Calculated properties

Compound  Space group  Theory  Cell volume per atom [Å³ per atom]  experiment
lanthanum copper silicide LaCuSi  P63/mmc, hexagonal  DFT-r2SCAN  21.5  volume = 21.41 Å³/atom (diffraction)
lanthanum ruthenium boride La3Ru7B2  R-3m, rhombohedral  DFT-r2SCAN  16.3  -
tungsten oxide WO3  Fd-3m, cubic  DFT-r2SCAN  16.8  WO3 (P21/c): volume = 13.24 Å³/atom (diffraction)
Ba3MgS3Cl2  P63/mcm, hexagonal  r2SCAN+rVV10  27.0  -
Pb2BI7  P1, triclinic  r2SCAN+rVV10  46.8  -
BaCaPb intermetallic  Pnma, orthorhombic  DFT-r2SCAN  38.9  -
lithium barium calcium hydride LiBa2CaH7  P1, triclinic  DFT-r2SCAN  16.2  -
CdSbBO5  C2/c  DFT-r2SCAN  10.7  -